Task: estimate the DFT-LDA result for SrIn2SnO6 in R3 (remark: doubtful).
Answer: hole mass (harmonic mean over directions) 3.640 m_e

Task: estimate the HSE06 hybrid DFT result for Sr2ZrPbO6 (strontium zirconium lead oxide) in Pm (remark: without LO-TO splitting).
Answer: highest zone-center phonon frequency 752 cm-1

Q: What does HSE06 hybrid DFT give for MgIn3Ga2O8 in Imm2?
A: The computed band gap is 0.00 eV.

Task: estimate the r2SCAN+rVV10 result for V3MoSe2Te6 in P3m1.
Answer: formation energy -0.47 eV/atom

Task: estimate the HSE06 hybrid DFT result for SnPbSi (tin lead silicide) in P3m1.
Answer: lowest optical phonon at the zone centre (negative if imaginary) 27.15 cm⁻¹

Q: What does MACE-MPA-0 (machine-learned potential) give for intermetallic WNi4Cu in F-43m?
A: The bulk modulus is 260 GPa.

Task: estimate the DFT (PBEsol) result for intermetallic BaPt2In in R-3m.
Answer: formation energy -0.64 eV/atom

Q: What does BEEF-vdW give for 3R-molybdenum(IV) sulfide (+1.5% axial strain in the [11-20] direction)?
A: The energy relative to the unstrained cell is 2.263 meV/atom and the uniaxial stress, positive in tension is 2.580 GPa.

Q: What does BLYP give for TaReSi in P-62m (remark: doubtful: it includes the strain energy of another functional's geometry)?
A: The formation energy is -0.25 eV/atom.

Task: estimate the r2SCAN meta-GGA result for intermetallic Zr2InAl in P4/mmm.
Answer: lowest optical phonon at the zone centre (negative if imaginary) 102.2 cm⁻¹

Task: estimate the DFT (PBEsol) result for GaAlN2 (gallium aluminum nitride) in P3m1.
Answer: volume 10.9 Å³/atom

Task: estimate the r2SCAN meta-GGA result for GaIn4P2As3 in Imm2.
Answer: formation energy -0.38 eV/atom

Q: What does GFN1-xTB (tight binding) give for GeBi4Te7 in P-3m1 (remark: without LO-TO splitting)?
A: The highest zone-center phonon frequency is 193 cm-1.

Q: What does r2SCAN meta-GGA give for calcium carbodiimide in P6_3/mmc?
A: The volume is 14.6 Å³/atom.
When CaCN2 (R-3m) is measured, the volume is 14.54 Å³/atom (diffraction).

Task: estimate the TM result for B4N2PAs in P3m1 (under 3 GPa).
Answer: density of states within about 0.2 eV of the Fermi level 0.090 states/eV per atom

Q: What does HSE06 hybrid DFT give for CsLiO2Cl in Cm?
A: The bulk modulus is 16 GPa.